| Crystal | Space group | System | Method | Remark | Computed energy band gap [eV] | measured |
|---|---|---|---|---|---|---|
| RbLi3S2 | P-3m1 | - | r²SCAN+rVV10 | - | 3.77 | - |
| B4Be2Li3 | C2/m, #12 | - | PBE | - | 0.00 | - |
| As2BaFe2O8 | P1, #1 | - | r²SCAN+U | - | 2.26 | - |
| GeK2Sc2Se5 | R3m, #160 | start: r²SCAN | GW (G₀W₀@r²SCAN) | - | 2.27 | - |
| Br2V | P-3m1, #164 | - | HSE06 | - | 4.02 | - |
| EuPbPd | Pnma, #62 | - | PBE | - | 0.00 | - |
| alpha-BLiO2 | - | - | evGW0 | - | 9.56 | optical gap = 7.56 eV (vacuum-UV transmission cutoff) |
| BNa2O3Rb | Pmmn, #59 | - | HSE06 | - | 4.61 | - |
| BeVAsO6 | P1 | - | HSE06 | - | 4.17 | - |
| Be2NF | Ima2 | - | PBE | - | 4.37 | - |
| CrV3AsSe3 | Pm | - | HSE06 | - | 0.95 | - |
| As3Ba4 | I-43d, #220 | - | HSE06 | - | 0.00 | - |
| BrRb | P63/mmc, #194 | - | HSE06 | - | 5.18 | BrRb (NaCl structure, Fm-3m): band gap = 7.2 eV |
| Bi3Ni2O9Ta | P-3m1, #164 | - | r²SCAN+U | - | 1.37 | - |
| As2FeRbZn | P42/mmc, #131 | - | r²SCAN+rVV10 | - | 0.44 | - |
| Fe4Se5 | P4/n, #85 | - | r2SCAN | - | 0.99 | - |
| Pd3P2S8 | P-3m1 | - | r²SCAN+rVV10 | - | 1.69 | band gap = 2.12 eV |
| Ag2Pa | R-3m, #166 | - | optB86b-vdW | - | 0.00 | - |
| Na2S | Cmce, #64 | - | r2SCAN | - | 2.80 | - |
| I5InSi | P1, #1 | - | r²SCAN+rVV10 | - | 2.61 | - |
| AlHo3S6 | R3, #146 | - | HSE06 | 4f levels left out | 3.10 | - |
| F6HfMg | Fm-3m, #225 | - | an optimally tuned hybrid with spin-orbit coupling | - | 13.31 | - |
| CsH4S4Sc | C2/m, #12 | - | r²SCAN+rVV10 | - | 1.95 | - |
| Cs10Cu5O8 | I4/m | - | r2SCAN | - | 0.43 | - |
| Mg8Mn3O11 | R-3m, #166 | - | r²SCAN+U | - | 3.27 | - |
| N5Ti4Zr | R-3m, #166 | - | r2SCAN | - | 0.00 | - |
| Cr5CsTe8 | C2/m, #12 | - | PBE | - | 0.00 | - |
| O4SrTe | Pbcn, #60 | - | r²SCANh | - | 4.20 | - |
| BaBe2FeH8 | R-3m, #166 | - | r2SCAN | - | 1.33 | - |
| Cl4HgRb2 | Ama2, #40 | - | r²SCAN+rVV10 | - | 3.42 | - |
| H2LiO4P | C222, #21 | - | r²SCAN+D4 | - | 6.39 | - |
| cubic F6K2Si | Fm-3m, #225 | - | DD-r²SCANH | - | 14.42 | optical gap = 9.6 eV (powder, 7.3 K, exciton peak in synchrotron VUV luminescence excitation spectrum) |